Simulation summary

vdW-DF-cx gives CsRb4CuSb2 [R-3m] (+0.75% shear strain between [0001] and [1-100]) a calculated direct band gap of 1.254 eV.

GW (G0W0 from r2SCAN) predicts that Li2CaNb2O7 [I4/mmm] has a calculated direct band gap of 3.547 eV.

DD-r2SCANH predicts that orthorhombic CSe$_2$ [Cmce] (at p = 3 GPa) has a calculated direct band gap of 2.460 eV.

DFT (PBEsol) gives tetragonal AgF$_4$Li$_3$Sr$_4$Te$_4$ [I-42m] (ε_[110] = -3%, uniaxial) a calculated direct band gap of 2.219 eV.

HSE06 hybrid DFT predicts that monoclinic CaGe$_2$O$_8$Pb$_3$ [C2] (ε_[010] = +1%, uniaxial) has a calculated direct band gap of 4.081 eV, a m$_h$* (harmonic average over directions) of 1.454 m₀, an E$_{strain}$ of 0.431 meV/atom and a uniaxial stress (tension positive) of 0.868 GPa.

HSE06 hybrid DFT predicts that In3Ga2As3Sb2 [I-4m2] (-1.6% uniaxial strain along [100]) has a calculated direct band gap of 0.214 eV.

HSE06 hybrid DFT gives LiBa4Bi3O12 [Im-3m] a calculated direct band gap of 2.061 eV and a median photon energy hν for optical transitions of 9.019 eV.

r2SCANh predicts that In5AlP6 [Pm] (on the lattice of In5AlAs6) has a calculated direct band gap of 1.222 eV.

HSE06 hybrid DFT predicts that monoclinic Ge$_2$InO$_7$Sc [C2] (fixed YScGe$_2$O$_7$ cell) has a calculated direct band gap of 4.489 eV and a m$_h$* (harmonic average over directions) of 1.394 m₀.

HLE17 predicts that pyrochlore La$_2$O$_7$Sn$_2$ has a calculated direct band gap of 3.170 eV. When it is measured, the band gap is 4.5 eV (pyrochlore).

revTPSS predicts that orthorhombic Ag$_2$SSe$_2$Sn [Cmc2$_1$] (+3.38% shear, axes [010] and [100]) (remark: doubtful: the gap is so narrow that the bands may be crossed or inverted) has a calculated direct band gap of 0.168 eV.

MS2 gives monoclinic CdCl$_2$O$_2$Sn$_2$ [C2/m] a calculated direct band gap of 2.244 eV.

rVV10 predicts that C8H4N2 [P21/c] has a calculated direct band gap of 3.114 eV.

HSE06 hybrid DFT predicts that tetragonal BiO$_4$P [I4$_1$/a] has a calculated direct band gap of 5.135 eV and a m$_h$* (harmonic average over directions) of 0.975 m₀.

DFT (PBEsol) predicts that monoclinic NaS$_2$Sb [C2/m] has a calculated direct band gap of 0.231 eV. As measured, NaS2Sb (alloy, Fm-3m) has a smallest direct gap of 2.0 eV (film, optical absorption).

DD-r2SCANH predicts that trirutile LiNbO$_6$W has a calculated direct band gap of 4.490 eV and a median photon energy hν for optical transitions of 8.219 eV.

HSE12s predicts that rhombohedral Cu$_3$SSe$_3$V [R3m] has a calculated direct band gap of 2.211 eV, a m$_h$* (harmonic average over directions) of 0.600 m₀, a G$_H$ of 19.12 GPa, a Hill-averaged Young's modulus of 47.73 GPa, an elastic stiffness constant C$_{11}$ of 55.57 GPa and an elastic stiffness constant C$_{12}$ of 17.16 GPa.

HSE06 hybrid DFT predicts that tetragonal Mg$_2$Se$_2$TeZn [I-4m2] (+2.25% shear, axes [100] and [001]) has a calculated direct band gap of 2.581 eV, an E$_{strain}$ of 0.980 meV/atom and a shear stress component of 0.514 GPa.

BEEF-vdW gives Ag2CO3 [P21/m] (-0.75% uniaxial strain along [100]) a calculated direct band gap of 1.305 eV.

HSE06 hybrid DFT gives tetragonal Br$_4$Cl$_2$In$_2$Pd [I4/mmm] (ε_[001] = -1.5%, uniaxial) a calculated direct band gap of 1.012 eV.

r2SCAN+rVV10 predicts that C₁₂H₈AuN₅O₃ [#5] has a calculated direct band gap of 1.740 eV.

HSE06+D3(BJ) gives monoclinic C$_4$S$_6$ [P2$_1$/c] (at p = 1.5 GPa) a calculated direct band gap of 2.044 eV.

DFT-LDA predicts that CaNiBr6 [R-3] has a calculated direct band gap of 0.456 eV.

r2SCANh predicts that Cu3VO4 [I-42m] has a calculated direct band gap of 1.482 eV. Experiment gives it an optical gap of 1.17 eV (roughly, at an unstated temperature, by diffuse reflectance, on a powder).